DFT results

hexagonal close-packed Zr by SevenNet-0 (machine-learned potential) → volume 23.5 Å³/atom [observed: volume = 23.28 Å³/atom (diffraction)]
Mn2C (I4/mcm) by PBEsol → volume 8.4 Å³/atom
YbI₂ (#58) by r2SCAN → volume 40.3 Å³/atom
Mo₂La₂C₃ (#12) by PBEsol → volume 16.0 Å³/atom